Compound & Space group & System & Method & Remark & Result & experiment \\
\hline
stishovite (SiO2) & - & - & SevenNet-0 (machine-learned potential) & - & formation energy -2.6 eV per atom & formation enthalpy -874.4 kJ/mol (stishovite, 298 K) \\
MgCuO2 & P4mm & - & rev-vdW-DF2 & - & density 4.909 g/cm³; mean distance to the nearest neighbour 1.990 Å; lattice constant a 3.764 Å; lattice constant c 2.862 Å; mean distance from the Cu site to its 4 nearest neighbours 1.882 Å & - \\
ReSSe & P-6m2 & - & PBE+D3(BJ) & - & elastic constant C33 72.28 GPa; elastic constant C44 25.63 GPa & - \\
TaW & Cmmm & +1.2% biaxial strain in the (001) plane & EAM (force field) & without LO-TO splitting & highest zone-center phonon frequency 199 cm⁻¹ & - \\
GaSb & - & - & PBEsol & - & bulk modulus 51 GPa & bulk modulus 57 GPa \\
Ti2Ta2NbNi5 & P4/mmm & constrained to the Ti2Ta2NbRu5 lattice & PBEsol & - & computed band gap 0.0 eV & - \\
CdZn3S2Te2 & P-4m2 & biaxially strained by -1.6% in the (001) plane & PBE & - & strain normal to the (001) plane 1.925 % & - \\
AuBiAsI & R3m & - & PBE+D3(BJ) & - & lowest optical phonon at the zone centre (negative if imaginary) 10.97 cm⁻¹ & - \\
CdSnMgO3 & Pmm2 & - & LDA & - & computed smallest direct gap 0.933 eV & - \\
CdMgSe2 & P3m1 & - & LDA & - & computed smallest direct gap 1.267 eV & - \\
Pb5Sn5S6Te4 & Cm & -1.2% biaxial strain in the (100) plane & PBEsol & - & lattice constant a 30.66 Å; lattice constant b 4.222 Å; lattice constant c 8.532 Å; density 7.073 g/cm³; mean distance to the nearest neighbour 2.875 Å; shortest distance from Te to its first shell of neighbours 2.999 Å & - \\
FeCoCu & P3m1 & - & PBEsol & doubtful & density of states within about 0.2 eV of the Fermi level 1.057 states/eV per atom; spin polarisation near the Fermi level -36.97 %; largest spin moment on one atom 2.019 μB & - \\
Li2TaNbO6 & R3 & - & PBE+U & - & volume 11 Å³ per atom & - \\
Pb8Se7Te & C2/m & biaxially strained by -1% in the (100) plane & HSEsol & - & computed smallest direct gap 0.569 eV & - \\
LaGdO3 & P3m1 & - & MACE-MPA-0 (machine-learned potential) & - & elastic constant C11 194.2 GPa; elastic constant C12 127.8 GPa; elastic constant C13 78.95 GPa; elastic constant C33 145.5 GPa; elastic constant C44 52.38 GPa & - \\
Ge2SiN4 & Fd-3m & - & PBEsol & - & computed band gap 1.6 eV & - \\
Ca3Pb3Nb4S16 & C2/m & - & PBEsol & - & hole mass (harmonic mean over directions) 1.095 m_e & - \\
ZrSiO4 & I41/amd & biaxially strained by +0.75% in the (001) plane & PBEsol & - & computed smallest direct gap 4.843 eV & - \\
ZrSn3Se8 & P-3m1 & +1.5% biaxial (0001) strain at constant perpendicular cell length & rVV10 & doubtful: the gap is so narrow that the bands may be inverted & hole mass (harmonic mean over directions) 0.479 m_e & - \\
PbCl2-type CaF2 & - & - & PBEsol & - & energy relative to the fluorite structure 41.83 meV/atom & - \\
CdMnCl4 & - & sheet & PW91 & - & ionization potential 6.8 eV & - \\
VMoN2 & P-6m2 & - & PBEsol & - & density of states within about 0.2 eV of the Fermi level 0.390 states/eV per atom; mean Fermi velocity 3.761 10⁵ m/s & - \\
TiVGe2Si2 & C2 & [010]–[100] shear strain: +3.6% & PET-MAD-S 1.6 (machine-learned potential) & - & energy relative to the unstrained cell 6.166 meV/atom; shear stress 3.859 GPa & - \\
SnSi3Ge4 & Amm2 & +1.2% biaxial strain in the (001) plane & r2SCAN & - & computed smallest direct gap 0.339 eV & - \\
WMoSi4 & C2/m & biaxially strained by +2.25% in the (001) plane & PBE & - & density of states within about 0.2 eV of the Fermi level 0.122 states/eV per atom; energy relative to the unstrained cell 20.23 meV/atom; mean in-plane stress, positive in tension 10.15 GPa & - \\
alpha-cristobalite GeO2 & P41212 & biaxially strained by -2.4% in the (001) plane & PBE & - & volume 15 Å³ per atom & unstrained GeO2 (P42/mnm): volume 9.23 Å³/atom (diffraction) \\
LiScBi2O7 & C2 & - & LDA & - & mean electron effective mass 0.42 electron masses & - \\
Al2PAs & P-4m2 & [100]–[001] shear strain: +3.6% & PBE0 & - & computed smallest direct gap 2.741 eV & - \\
Mn6RuPtC2 & P4/mmm & constrained to the Mn6RuPtN2 lattice & revTPSS & doubtful & net magnetic moment 0.9 μB per atom & - \\
Sn2GeSi & Pmm2 & biaxially strained by -0.75% in the (100) plane & r2SCAN & - & volume 28 Å³ per atom & - \\
CrPt2CoO4 & C2/m & biaxially strained by -1.5% in the (001) plane & PBEsol & - & lattice constant a 11.94 Å; lattice constant b 2.813 Å; lattice constant c 4.967 Å; density 11.33 g/cm³; mean distance to the nearest neighbour 1.919 Å; shortest distance from O to its first shell of neighbours 1.892 Å & - \\
trigonal K2GeF6 & - & uniaxial strain ∥ [0001]: +0.5% & MACE-MPA-0+D3(BJ) (machine-learned potential) & - & energy relative to the unstrained cell 0.050 meV/atom; uniaxial stress, positive in tension 0.225 GPa & - \\